Calculated properties

r2SCAN+D3(BJ) gives Zr3Cu4Ge2 (space group No. 189) a cell volume per atom of 15.5 Å³/atom.
rMS-RPBEl gives PtNi2Zn (space group No. 119) a magnetic moment per atom of 0.37 μ_B/atom.
MACE-MPA-0 (machine-learned potential) predicts that Ba2AgAuO4 (space group C2/m) has a bulk modulus B of 67 GPa.
HSE06 gives Lu4PAsBiSb (space group No. 10) a calculated electronic band gap of 0.00 eV.
WC gives KSbSe2 (space group No. 166) a calculated electronic band gap of 0.64 eV.
HSE06 predicts that hexagonal close-packed tin (remark: doubtful) has an average Fermi velocity of 14.70 10⁵ m/s.
HISS+SOC predicts that TiTa2Nb5 (space group I4/mmm) has a calculated electronic band gap of 0.00 eV.
PBEsol+D3(BJ) predicts that BaAgSb (space group No. 194) has a cell volume per atom of 28.8 Å³/atom. Measurements on it find a volume of 30.99 Å³/atom (diffraction).